First-principles data

When rutile TiO2 (P42/mnm) is calculated with PBEsol, the volume is 10 Å³/atom. Experimentally, TiO2 (P42/mnm) has a volume of 10.41 Å³/atom (diffraction). When InLa2 (I4/mmm) is calculated with vdW-DF3-opt2, the energy of formation is -0.3 eV/atom. We ran PBEsol on TiRhPtAl (I-4m2) and found that its energy of formation is -1.0 eV/atom. When LaCN2I (P21/m) is calculated with LDA (remark: doubtful), the hole mass (harmonic mean over directions) is 0.541 m_e. When TaNbC<sub>2</sub> (#59) is calculated with r²SCAN, the lattice constant a is 3.160 Å, the lattice constant b is 4.473 Å, the lattice constant c is 6.330 Å, the density is 11.05 g/cm³ and the mean distance to the nearest neighbour is 2.222 Å. We ran PBEsol on In<sub>5</sub>GaAs<sub>6</sub> (#21) and found that its shear modulus (Hill average) is 27.86 GPa, its Young's modulus (Hill average) is 71.95 GPa, its Poisson's ratio (Hill average) is 0.291, its Vickers hardness (empirical estimate) is 4.207 GPa, its longitudinal speed of sound in a polycrystal is 4.125 km/s and its transverse speed of sound in a polycrystal is 2.239 km/s. We ran TPSS on KIrS2 (P-3m1) and found that its theoretical band gap is 1.4 eV. We ran HSE06 on AgAlS<sub>2</sub> (#156) (-1% (10-10) biaxial strain) and found that its lattice constant c is 6.789 Å, its density is 4.546 g/cm³, its mean distance to the nearest neighbour is 2.397 Å, its shortest distance from S to its first shell of neighbours is 2.366 Å, its longest distance from S to its first shell of neighbours is 2.715 Å and its strain normal to the (10-10) plane is 0.813 %. Experiment gives unstrained AgAlS2 (chalcopyrite, I-42d) a density of 3.94 g/cm³. Experiment gives unstrained AgAlS2 (P3m1) a = 3.5, c = 6.84 Å (diffraction). When Ga3AlN2Sb2 (R3m) is calculated with PBEsol (remark: without LO-TO splitting), the top optical phonon is 647 cm-1. When Be<sub>2</sub>Pb<sub>2</sub>BiSb<sub>3</sub> (#5) is calculated with rev-vdW-DF2, the density of states within about 0.2 eV of the Fermi level is 0.160 states/eV per atom. When CuGeBiTe (#160) is calculated with HSE12s, the volume is 29 Å³/atom. When Y<sub>2</sub>Pd<sub>2</sub>Ge (#71) is calculated with SCAN (remark: doubtful: it includes the strain energy of another functional's geometry), the energy of formation is -1.0 eV/atom. When LaCu<sub>2</sub>BiO<sub>2</sub>Te<sub>2</sub> (#99) is calculated with r²SCAN (remark: without LO-TO splitting), the top optical phonon is 396 cm-1. When Hf<sub>2</sub>Ta<sub>3</sub>MoC<sub>6</sub> (#164) is calculated with r²SCAN, the energy of formation is -0.8 eV/atom. We ran r²SCAN on rutile HfO<sub>2</sub> (+2% (001) biaxial strain) and found that its lowest optical phonon at the zone centre (negative if imaginary) is 100.1 cm⁻¹, its mean lattice thermal conductivity at 300 K is 23.21 W/(m K), its lattice thermal conductivity across the c axis at 300 K is 18.49 W/(m K), its lattice thermal conductivity along the c axis at 300 K is 32.66 W/(m K) and its mean lattice thermal conductivity at 300 K with a single isotope of each element is 23.36 W/(m K). Measurements on unstrained HfO2 (monoclinic, P21/c) find a thermal conductivity of 1.67 W/(m K) (311 K) and a thermal conductivity of 1.14 W/(m K). Measurements on unstrained HfO2 (phase not stated) find a thermal conductivity of 1.1 W/(m K) (298 K). When Cu<sub>2</sub>NiIn (#123) is calculated with PBEsol+SOC, the density of states within about 0.2 eV of the Fermi level is 0.485 states/eV per atom. We ran rVV10 on W<sub>2</sub>Se<sub>3</sub>Te (#156) (+1.5% (0001) biaxial strain) and found that its volume is 23 Å³/atom. We ran TM on RbKScF5 (Pmmm) (on the lattice of RbKAlF5) and found that its theoretical smallest direct gap is 6.681 eV. We ran PBEsol+D3 on Ag<sub>2</sub>AlIn (#160) and found that its theoretical band gap is 0.0 eV. We ran PBEsol on MoTiCN (#10) and found that its lowest optical phonon at the zone centre (negative if imaginary) is -191.0 cm⁻¹. When PbMg<sub>3</sub>Zn<sub>2</sub>Se<sub>6</sub> (#8) is calculated with WC, the hole mass (harmonic mean over directions) is 1.250 m_e. We ran revTPSS on CaScB<sub>4</sub> (#191) and found that its energy of formation is -0.5 eV/atom. We ran HSE06 on chalcopyrite AgGaSe2 (I-42d) and found that its theoretical smallest direct gap is 1.420 eV. Experiment gives AgGaSe2 (I-42d) a band gap of 1.83 eV. When Au<sub>3</sub>Pd (#25) is calculated with PBEsol, the phonon-limited resistivity at 300 K is 3 μΩ cm.